Calculated properties

Al4N3P (space group Cm), +0.75% shear strain between [010] and [100]; DD-RSH-CAM; calculated min. direct gap 1.591 eV
TiV2Si2 (space group P4/mbm); PET-MAD-S 1.6 (machine-learned potential) (remark: without LO-TO splitting); highest Γ-point phonon frequency 515 cm^-1
K2SeCl4 (space group I4/mmm); WC; calculated E_gap 2.1 eV
RbBe2F5 (space group C2); DFT (PBEsol); calculated min. direct gap 7.247 eV
stannite Cu2HgGeS4 (space group I-42m); PBEsol+D3(BJ); E_form -0.4 eV atom⁻¹
GaAl2N3 (space group P63mc), -1% biaxial strain in the (0001) plane; r2SCAN meta-GGA; unit-cell parameter a 3.100 angstrom; c 15.25 angstrom; mass density 4.335 g/cm³; mean nearest-neighbour distance 1.892 angstrom; shortest bond length from Al to its first coordination sphere 1.885 angstrom; maximum first-shell Al–neighbour separation r_max 1.893 angstrom
gamma-TeO2, uniaxial strain ε = -1.2% along [100]; HSE06 hybrid DFT; calculated min. direct gap 4.464 eV [measured: unstrained TeO2 (alpha-TeO2 (paratellurite), P41212): smallest direct gap 3.79 eV (powder, diffuse reflectance spectroscopy)]
LiRuBr4 (space group I-4); r2SCAN+rVV10; average volume per atom 30 Å3/atom
AgSiP (space group R3m); DFT (PBEsol); average volume per atom 20 Å3/atom
MgZnSeS (space group Pna21); AK13; average high-frequency dielectric constant 4.182; static refractive index n(0) averaged over directions 2.045
Sr2Sc2O5 (space group C2/m); r2SCAN meta-GGA; wavenumber of the lowest-lying optical phonon at the Brillouin zone centre (negative if imaginary) 113.8 cm^-1; κl,avg (300 K) 5.467 W/mK; direction-averaged lattice contribution to the thermal conductivity at 300 K with every element isotopically pure 5.473 W/mK
LiAgTeBr6 (space group R3); PET-MAD-S 1.6+D3(BJ) (machine-learned potential); average volume per atom 28 Å3/atom